| compound | symmetry | case | lab value | theory | remark | result |
|---|---|---|---|---|---|---|
| ordered Cd₀.₅Mg₀.₅S₀.₅Se₀.₅ | P3m1, No. 156 | +1.5% [1-100] uniaxial strain, lateral dimensions fixed | - | LDA | - | calculated VBM–CBM gap 1.22 eV |
| HfTiSe2Te2 | - | sheet | - | PBE | - | cell length a 3.763 Å; lattice parameter b 6.521 Å; mean distance to the closest neighbouring atom 2.669 Å; thickness d from the bottommost to the topmost atom 3.354 Å; shortest bond length from Hf to its first coordination sphere 2.630 Å; d_max from Hf to its first coordination shell 2.904 Å |
| wurtzite CuCl | P63mc | - | CuCl (F-43m): electron mass 0.5 m_e (quoted handbook value) | PBE | - | electron effective mass m* 0.22 m₀ |
| CoNi2Cu3Sn2 | Pm | +3% uniaxial strain along [100] | - | PBE | - | N(E) within ~0.2 eV of EF 0.602 states/eV per atom |
| ZrMoN₂ | C2/m, No. 12 | +1.6% equibiaxial strain in (001) | - | PBEsol | - | calculated VBM–CBM gap 0.00 eV |
| ordered Na₃.₅Li₀.₅B₂O₅ | P1, No. 1 | +2% equibiaxial strain in (001) | - | PBE | doubtful | mh* (harmonic average over directions) 6.309 m₀ |
| BaPbHf2O6 | P4/mmm | +0.75% biaxial strain in the (110) plane | - | PBEsol | - | cell length a 4.136 Å; c 8.321 Å; theoretical density 9.303 g/cm^3; mean distance to the closest neighbouring atom 2.236 Å; shortest bond length from Pb to its first coordination sphere 2.906 Å; d_max from Pb to its first coordination shell 2.944 Å |
| Li2Be2CSe | P4mm | - | - | r2SCAN+D4 | - | mh* (harmonic average over directions) 0.718 m₀ |
| ordered Ga₀.₅Al₀.₅N | Pmc2₁, No. 26 | under uniaxial strain of -2% in the [010] direction | - | PBEsol | - | d_max from Ga to its first coordination shell 1.958 Å; average transverse strain 0.507 % |
| Cs2CaH2Cl2 | P4/mmm | - | - | GW (G₀W₀@PBE) | - | calculated VBM–CBM gap 6.43 eV |
| hexagonal CdS | - | +6.75% shear, axes [0001] and [1-100] | unstrained CdS (P63mc): hole mass 0.8 m_e (300 K) | PBE+D3 | - | mh* (harmonic average over directions) 0.327 m₀; E(ε) − E(0) 5.102 meV per atom; τ 0.947 GPa |
| Cu₃ZnS₄ | P3m1, No. 156 | - | - | LDA | - | calculated VBM–CBM gap 0.00 eV |
| Ba₂TiPbO₆ | Amm2, No. 38 | +1.5% equibiaxial strain in (001) | - | SevenNet-0 (machine-learned potential) | - | V/N 15.6 Å3/atom |
| Ti₃Pt₂NiGe₃ | I-4m2, No. 119 | (001) in-plane biaxial strain of +3.6%, no out-of-plane cell relaxation | - | r2SCAN | - | mean distance to the closest neighbouring atom 2.575 Å; shortest bond length from Ni to its first coordination sphere 2.541 Å; d_max from Ni to its first coordination shell 2.546 Å |
| hcp Ru | P6₃/mmc, No. 194 | - | - | revPBE | - | N(E) within ~0.2 eV of EF 0.815 states/eV per atom; mean carrier speed at the Fermi energy 6.685 10⁵ m/s |
| Ga₂CS | R3m, No. 160 | - | - | PBE | - | E_form -0.06 eV/atom |